{"formula": "orthorhombic CaSiN₂", "experiment": "volume 12.11 Å³/atom (150 K, diffraction)", "xc": "vdW-DF-cx", "volume [Å^3/atom]": 12.0}
{"formula": "alpha-Mg3Bi2", "sg": "P-3m1", "xc": "r2SCAN+rVV10", "elastic modulus C33 [GPa]": 80.0, "elastic modulus C44 [GPa]": 16.0, "elastic modulus C66 [GPa]": 18.0}
{"formula": "alpha-NbO2", "sg": "I41/a", "experiment": "bulk modulus 235 GPa", "xc": "revTPSS", "bulk modulus B_0 [GPa]": 224}
{"formula": "tetragonal BiOCl", "sg": "P4/nmm", "experiment": "volume 18.59 Å³/atom (diffraction)", "xc": "vdW-DF-cx", "volume [Å^3/atom]": 18.5}
{"formula": "Ca₄PrO₁₀B₃", "sg": "#8", "experiment": "volume 13.05 Å³/atom (296 K, diffraction)", "xc": "RPBE", "volume [Å^3/atom]": 13.6}
{"formula": "Bi2Ge3O9", "sg": "P63/m", "xc": "r2SCAN0", "isotropic shear modulus [GPa]": 36.7, "polycrystalline elastic modulus E [GPa]": 88.1, "ν_iso": 0.199, "elastic modulus C11 [GPa]": 114, "elastic modulus C12 [GPa]": 12.6, "elastic modulus C13 [GPa]": 28.5}
{"formula": "beta-AlK₃F₆", "xc": "AM05", "cell length a [Å]": 13.450, "length of lattice vector c [Å]": 8.651}
{"formula": "PtPb", "sg": "P63/mmc", "experiment": "volume 21.49 Å³/atom (diffraction)", "xc": "optB88-vdW", "volume [Å^3/atom]": 23.2}